formula & space group & case & functional & remark & result & measured \\
\hline
wurtzite ZnS & - & biaxially strained by +2% in the (10-10) plane & PBEsol on HSE06 bands+SOC & - & 300 K electron mobility averaged over x, y and z 405.6 cm²/(V s); mean μ$_e$ in the strained plane at 300 K 418.5 cm²/(V s); mobility of electrons along the normal to the strained plane at T = 300 K 379.7 cm²/(V s); Tr(μ$_h$)/3 at T = 300 K 49.36 cm²/(V s); μ$_h$ (strain-plane average, 300 K) 27.51 cm²/(V s); hole mobility perpendicular to the strained plane at 300 K 93.04 cm²/(V s) & unstrained ZnS (phase not stated): electron mobility = 165 cm²/(V s) (300 K, drift mobility), hole mobility = 10 cm²/(V s) (300 K, high-purity) \\
Hf$_2$ZrNb$_6$Mo$_3$ & Cmmm, orthorhombic & - & PBEsol & doubtful: the k-mesh, or the interpolation on it, may be too coarse & unit-cell edge length a 4.552 Å; cell parameter along the b axis 13.69 Å & - \\
CuGe$_2$As$_3$ & Cc, monoclinic & - & PBEsol & without LO-TO splitting & ω$_{max}$(Γ) 270 cm^-1 & - \\
LiRuSb$_2$O$_6$ & R3, rhombohedral & - & SevenNet-l3i5 (machine-learned potential) & doubtful: it relaxed to a cell whose proportions differ from the given one's by over 8% & wavenumber of the lowest-lying optical phonon at the Brillouin zone centre (negative if imaginary) 124.2 cm^-1 & - \\
VGe2 & P6222 & - & r2SCAN & - & unit-cell edge length a 4.778 Å; unit cell dimension c 6.563 Å; D$_{calc}$ 7.534 g/cm3; mean distance to the closest neighbouring atom 2.584 Å; average bond length from Ge to its 10 closest atoms 2.689 Å & a = 4.806, c = 6.634 Å (C40 (CrSi2 type), metastable, synthesized at high pressure, X-ray powder diffraction) \\
FeCo$_4$Mn & P6/mmm, hexagonal & +1.2% strain applied along the [0001] axis & PBEsol & doubtful & magnetization M 0.7 μ_B/atom & - \\
ordered Mg$_{0.5}$Zn$_{0.5}$S$_{0.25}$Te$_{0.5}$Se$_{0.25}$ & Pm, monoclinic & at the lattice parameters of Cd$_2$Zn$_2$STe$_2$Se & r2SCAN & without LO-TO splitting & ω$_{max}$(Γ) 306 cm^-1 & - \\
LuCoIn5 & P4/mmm & - & PBEsol & - & bulk modulus K 80 GPa & - \\
Cd4S2SeTe & P-4m2 & - & PBEsol & doubtful & harmonic mean of the directional hole effective masses 0.172 m_0 & - \\
Cr$_2$FePd$_2$ & Cmcm, orthorhombic & - & PBEsol & - & D$_{calc}$ 9.780 g/cm3; mean distance to the closest neighbouring atom 2.469 Å; unit-cell edge length a 3.894 Å; cell parameter along the b axis 16.70 Å; unit cell dimension c 3.893 Å; average bond length from Cr to its 8 closest atoms 2.463 Å & - \\
NaLaS$_2$ & R-3m, rhombohedral & - & HSE06 & - & calculated minimum direct band gap 3.885 eV & - \\
Ni$_5$Cu & P4/mmm, tetragonal & - & EAM (force field) & without LO-TO splitting & ω$_{max}$(Γ) 314 cm^-1 & - \\
W$_2$IrRu & I4/mmm, tetragonal & - & HSE12s & - & atomic volume 15 Å³ per atom & - \\
ZrW$_2$C & P6$_3$/mmc, hexagonal & - & PET-OMat-S (machine-learned potential) & - & elastic constant C$_{44}$ 39.52 GPa; ν$_{VRH}$ 0.349; speed of sound (longitudinal, polycrystalline) 4.713 km s⁻¹; aggregate shear-wave velocity V$_S$ 2.272 km s⁻¹; θ$_D$ from elastic constants 307.0 K & - \\
K$_5$AuO$_2$Te & P4/mmm, tetragonal & - & MACE-MPA-0+D3(BJ) (machine-learned potential) & without LO-TO splitting & ω$_{max}$(Γ) 574 cm^-1 & - \\
YGaO2S & P4mm & - & DSH & - & calculated band gap 4.1 eV & - \\
LiCuSc$_2$Se$_4$ & I-42m, tetragonal & shear strain of +1.8% between the [100] and [001] directions & PBEsol & - & static ε$_r$ 10 & - \\
SO$_2$ & P2$_1$2$_1$2$_1$, orthorhombic & - & HSE06+D3 & without LO-TO splitting & ω$_{max}$(Γ) 1365 cm^-1 & SO2 (Aea2): highest zone-centre phonon = 1322 cm⁻¹ (infrared absorption) \\
Hf$_3$VP$_4$ & P3m1, trigonal & - & r2SCAN & - & DOS within ~0.2 eV of E$_F$ 0.450 states/eV per atom; spin polarisation near the Fermi level 37.21 %; maximum atom-resolved spin moment 1.744 μ_B & - \\
full-Heusler Ba$_2$AuSb & - & - & PET-MAD-S 1.6 (machine-learned potential) & - & atomic volume 35 Å³ per atom & - \\
ScGaBi$_2$S$_6$ & Pm, monoclinic & - & HSE06 & - & D$_{calc}$ 4.776 g/cm3; mean distance to the closest neighbouring atom 2.534 Å; unit-cell edge length a 6.247 Å; cell parameter along the b axis 3.785 Å; unit cell dimension c 11.02 Å; lattice parameter β (conventional cell) 104.7 ° & - \\
ordered Ba$_{0.375}$Sr$_{0.625}$Sn$_2$ & Pm, monoclinic & - & HISS & doubtful: the gap is so narrow that the bands may be crossed or inverted & calculated minimum direct band gap 0.406 eV & - \\
Cs2Mg2Si2O7 & P-31m & - & B1WC & - & atomic volume 13 Å³ per atom & - \\
ordered MgAl$_{1.5}$In$_{0.5}$Se$_4$ & R-3m, rhombohedral & - & HSE06 & - & effective mass of electrons 0.30 m_0 & - \\